Simulation summary

Al5NP2As2 (space group R3m) by MACE-MPA-0 (machine-learned potential) => V/N 20 Å³ per atom
orthorhombic Cl6Cs2GeHg (space group Amm2), +0.75% [001] uniaxial strain by PBEsol => V/N 29 Å³ per atom
tetragonal ordered Zr0.2Ti0.8N (space group I4/m) by AM05 => V/N 10 Å³ per atom
Ni by PBE => V/N 11 Å³ per atom [expt.: volume 10.94 Å³/atom (293 K, diffraction)]
rutile MoO2 (space group P42/mnm), -3% [110] uniaxial strain by MACE-MPA-0 (machine-learned potential) => V/N 12 Å³ per atom [expt.: unstrained MoO2 (P42/mnm): volume 11.02 Å³/atom (diffraction)]
B2 AuLi by PBEsol (remark: doubtful) => V/N 15 Å³ per atom
Cd4HgTe5 (space group I-4) by r²SCAN+rVV10 => V/N 35 Å³ per atom
tetragonal AsLuPb2Se6 (space group P4/mmm) by PBEsol => V/N 28 Å³ per atom
rhombohedral GaInO3 (space group R32), biaxially strained by -1.2% in the (0001) plane by PBE => V/N 11 Å³ per atom [expt.: unstrained GaInO3 (P63/mmc): volume 11.42 Å³/atom (diffraction)]
Ta3WN4 (space group Imm2), -1% biaxial strain in the (010) plane by PBEsol => V/N 10 Å³ per atom
orthorhombic Hf3N8Nb5 (space group Fmm2), biaxially strained by +1.5% in the (001) plane by MACE-MPA-0 (machine-learned potential) => V/N 11 Å³ per atom
A15 Nb3Sn (space group Pm-3n) by PBEsol => V/N 18 Å³ per atom [expt.: volume 18.42 Å³/atom (diffraction)]
tetragonal NbO6Sr2Ti (space group P4/mmm) by r²SCAN => V/N 13 Å³ per atom
hexagonal AgAl (space group P-6m2) by PBE => V/N 17 Å³ per atom [expt.: AgAl (R-3m): volume 17.18 Å³/atom (diffraction)]
In2NiSn (space group Fm-3m) by PBE => V/N 22 Å³ per atom
rhombohedral In3N4Y (space group R-3m) by PBEsol => V/N 13 Å³ per atom
cubic Mg2Ni (space group Fm-3m) by EAM (force field) => V/N 22 Å³ per atom [expt.: Mg2Ni (P6222): volume 17.25 Å³/atom (diffraction)]
Ge (space group Ia-3), -2% biaxial strain in the (111) plane by PET-OMat-S (machine-learned potential) => V/N 21 Å³ per atom [expt.: unstrained Ge (Fd-3m): volume 22.64 Å³/atom (298 K, diffraction)]
orthorhombic ordered GaP0.5As0.5 (space group Pmm2) by SevenNet-l3i5 (machine-learned potential) => V/N 22 Å³ per atom
hexagonal ordered Ge0.5Si0.5O2 (space group P-6m2), pressurized to 8 GPa by r²SCAN => V/N 18 Å³ per atom
trigonal CdS2SeZn2 (space group P3m1), biaxially strained by +1.2% in the (0001) plane by Stillinger-Weber (force field) => V/N 23 Å³ per atom
monoclinic O8Ti3W (space group C2/m) by CHGNet 0.3.0 (machine-learned potential) => V/N 11 Å³ per atom
WC-type NNb by r²SCAN => V/N 11 Å³ per atom [expt.: volume 10.44 Å³/atom (diffraction)]
cubic O3SrZr (space group Pm-3m) by rigid-ion Morse (force field) => V/N 14 Å³ per atom [expt.: O3SrZr (Pnma): volume 13.79 Å³/atom (diffraction)]